Simulation summary

## geikielite (MgTiO3) [R-3], at 3 GPa
PBEsol results
cell parameter a: 5.029 angstrom
c-axis lattice parameter: 13.76 angstrom
D_calc: 3.973 g cm⁻³
average nearest-neighbour interatomic distance: 1.893 angstrom
d_min(Ti–first shell): 1.858 angstrom
d_max from Ti to its first coordination shell: 2.084 angstrom
measured: MgTiO3 (hexagonal, R-3) at ambient pressure: density = 3.91 g/cm³; MgTiO3 (ilmenite, R-3) at ambient pressure: a = 5.054, c = 13.898 Å (ceramic, hexagonal setting, X-ray diffraction)

## In4Se3S [Cm]
PBE+D3(BJ) results
directional harmonic mean hole mass ⟨1/m_h*⟩⁻¹: 0.132 mₑ

## CrH2 [Fm-3m]
r2SCAN results
remark: not the ground state
electronic DOS in a window of about ±0.2 eV centered on the Fermi energy: 0.285 states/eV per atom
average Fermi velocity: 4.621 10⁵ m/s
near-E_F spin polarization: 24.57 %
highest spin moment of any atom: 3.221 Bohr magnetons

## CdSnO2 [P21/m, No. 11]
PBE results
cell volume per atom: 18.0 Å^3/atom

## ordered In0.5Ga0.5P0.5Sb0.5 [R3m, No. 160], at 3 GPa
r2SCAN results
cell volume per atom: 26.0 Å^3/atom

## PtCuAl3 [I4mm, No. 107]
PET-OMat-S (machine-learned potential) results
cell volume per atom: 14.5 Å^3/atom

## ordered Mg0.25Cd0.5Zn0.25O [R3m, No. 160]
CHGNet 0.3.0 (machine-learned potential) results
elastic tensor component C44: 17.00 GPa
Poisson's ratio ν_H in the Hill approximation: 0.381
longitudinal sound velocity v_l (polycrystalline): 4.886 km s⁻¹
v_t (polycrystal): 2.140 km s⁻¹
Debye temperature (elastic): 293.8 K

## Al5InN6 [P31m, No. 157], biaxially strained by -3% in the (0001) plane
PBE results
lattice strain Δd/d_0 of the (0001) planes: 1.599 %